Zn3WN4 (space group Pmn2_1, orthorhombic), start: r²SCAN by GW (G0W0 from r²SCAN) => theoretical band gap 3.77 eV; vs measured: band gap 4.0 eV (powder, diffuse reflectance)
CaGaGeH (01-12) (space group P3m1, trigonal) by r²SCAN+rVV10 (remark: may be polar) => surface energy 1.02 J/m2
Cu2CdGeS4 (space group Pmn21), temperature: 300 by Boltzmann equation in PET-MAD, on a structure that the potential relaxed and DFT didn't => mean lattice thermal conductivity at 300 K by the Boltzmann equation in a learned potential 3.65 W/(m K), lattice thermal conductivity in its best direction at 300 K by the Boltzmann equation in a learned potential 3.93 W/(m K), lattice thermal conductivity in its worst direction at 300 K by the Boltzmann equation in a learned potential 3.14 W/(m K), ratio of the best direction's lattice thermal conductivity to the worst's at 300 K by the Boltzmann equation in a learned potential 1.25, mean lattice thermal conductivity with one isotope of each element at 300 K by the Boltzmann equation in a learned potential 3.71 W/(m K), mean width of the phonons, as a share of their frequency, at 300 K by the Boltzmann equation in a learned potential 3.00 %
K2Pb2Ge2O7 (space group P-3, trigonal) by HSE06 => theoretical band gap 4.13 eV
Zr2Ge (1 1 1) (space group I4/mcm, tetragonal) by PBEsol => work function 3.79 eV
CsCuMgS2 (space group I-4m2, tetragonal), bands: hse06, direction: fastest, kelvin: 300, field: 100, length: 50 by ensemble Monte Carlo (on r²SCAN's valleys corrected by HSE06) => mean velocity of electrons over their first 50 nm at 100 kV/cm 0.988 10⁷ cm/s, electron mobility along the field by Monte Carlo 120 cm²/(V s)
Li4TeO5 (space group P-1) by r2SCAN => electronic permittivity by r2SCAN 3.20
K2PtTe2 (space group Cmc2_1, orthorhombic) by r²SCAN+rVV10 => volume 32.6 Å³/atom
CsAsCl4 (space group P2_1/c, monoclinic) by r2SCAN => density 2.92 g/cm³, energy above competing phases 59 meV/atom, cohesive energy 2.76 eV/atom
Ga2SiTe (space group I-42d, tetragonal) by derived from AMSET without the carriers' screening of phonons (r²SCAN's bands fitted to HSE06's, with spin-orbit coupling), and from the phonons' Boltzmann equation (r²SCAN) => peak figure of merit with holes at 600 K for the lattice scaled from 300 K 0.267
LiBa3Zr5Nb3O21 (space group Cmc21) by r2SCAN => energy of formation -3.35 eV/atom
TaMoTe4 (space group Pmn2_1, orthorhombic) by optB86b-vdW => energy of formation -0.30 eV/atom